Simulation summary

We ran r2SCAN on α-Ga2O3 and found that its cell volume per atom is 9.7 Å^3/atom. As measured, Ga2O3 (C2/m) has a volume of 10.44 Å³/atom (273 K, diffraction).